DFT results

formula, space group, measured, method, mean atomic volume [A^3/atom]
monoclinic CuSH, "P21, #4", -, r2SCAN+rVV10, 14.1
BaSr2In2Sb4, C2/m, -, r2SCAN+rVV10, 34.2
La3Mg3Ir2Au, P-62m, -, DFT (r2SCAN), 23.2
tetragonal Ba2Zn4In3Sn, "P-4m2, #115", -, DFT (r2SCAN), 25.5
hexagonal Ti6CoSn2, "P-62m, #189", -, DFT (r2SCAN), 17.5
tetragonal Sr2Ru5Ga9, "I4/mmm, #139", -, DFT (r2SCAN), 16.5
monoclinic RhSnS4, "P2/m, #10", -, r2SCAN+rVV10, 20.1
monoclinic S, "C2, #5", S (Fddd): volume 25.32 Å³/atom (diffraction), r2SCAN+rVV10, 25.2
monoclinic Rb2Ag2ZrSe2S2, "C2, #5", -, r2SCAN+rVV10, 28.2
orthorhombic Na2RuH6, "Cmcm, #63", -, DFT (r2SCAN), 8.7
monoclinic RbNaFe2Cl6, "C2/c, #15", -, r2SCAN+U+rVV10, 26.9
AgCu2F6, P21/c, -, r2SCAN+U, 12.6